DFT results

DFT-LDA gives tetragonal SrSbNO2 (space group I4/mcm, No. 140) a formation energy of -1.74 eV/atom. In experiments on KNbO3 (orthorhombic perovskite, Amm2), the formation enthalpy is -1336 kJ/mol (powder, 298 K, oxide melt solution calorimetry with thermochemical cycle). SevenNet-0 (machine-learned potential) predicts that cubic perovskite KNbO3 has a formation energy of -2.47 eV/atom. PET-OMAD-S (machine-learned potential) predicts that rhombohedral Au2In3Sn (space group R3m, No. 160) has a formation energy of -0.22 eV/atom. PW91 gives Sc2InGaO6 (space group R3) a formation energy of -2.65 eV/atom.